DFT results

CeMgRh₂ (Fm-3m); a learned potential, at 300 K with vibrations, on a structure that the potential relaxed and DFT didn't; V(300 K) from an ML potential including phonons: 18.07 Å³ per atom
LiLuMg₂Si₂ (P-3m1); a learned potential, at 300 K with vibrations, on a structure that the potential relaxed and DFT didn't; V(300 K) from an ML potential including phonons: 18.94 Å³ per atom
Mg4Ir7Ge6 (Im-3m); a learned potential, at 300 K with vibrations, on a structure that the potential relaxed and DFT didn't; V(300 K) from an ML potential including phonons: 15.54 Å³ per atom
La₃HfSb₅ (P6₃/mcm); a learned potential, at 300 K with vibrations, on a structure that the potential relaxed and DFT didn't; V(300 K) from an ML potential including phonons: 28.00 Å³ per atom
guyanaite (CrO(OH)) (Pmn2₁); a learned potential, at 300 K with vibrations, on a structure that the potential relaxed and DFT didn't; V(300 K) from an ML potential including phonons: 7.78 Å³ per atom [lab value: volume 7.70 Å³/atom (diffraction)]
PrN₂ (I4/mmm); a learned potential, at 300 K with vibrations, on a structure that the potential relaxed and DFT didn't; V(300 K) from an ML potential including phonons: 13.35 Å³ per atom
Cu2S (P43212); a learned potential, at 300 K with vibrations, on a structure that the potential relaxed and DFT didn't; V(300 K) from an ML potential including phonons: 14.99 Å³ per atom [lab value: volume 15.02 Å³/atom (diffraction)]
Pd₅TlP₃ (Cmcm); a learned potential, at 300 K with vibrations, on a structure that the potential relaxed and DFT didn't; V(300 K) from an ML potential including phonons: 16.85 Å³ per atom
Na3Li3Cr2F12 (Ia-3d); a learned potential, at 300 K with vibrations, on a structure that the potential relaxed and DFT didn't; V(300 K) from an ML potential including phonons: 11.76 Å³ per atom [lab value: volume 11.71 Å³/atom (diffraction)]
ScCoB₄ (Pbam); a learned potential, at 300 K with vibrations, on a structure that the potential relaxed and DFT didn't; V(300 K) from an ML potential including phonons: 8.66 Å³ per atom
SrOs4As12 (Im-3); a learned potential, at 300 K with vibrations, on a structure that the potential relaxed and DFT didn't; V(300 K) from an ML potential including phonons: 18.48 Å³ per atom
Tm₂Cd₆Zn (C2/m); a learned potential, at 300 K with vibrations, on a structure that the potential relaxed and DFT didn't; V(300 K) from an ML potential including phonons: 21.64 Å³ per atom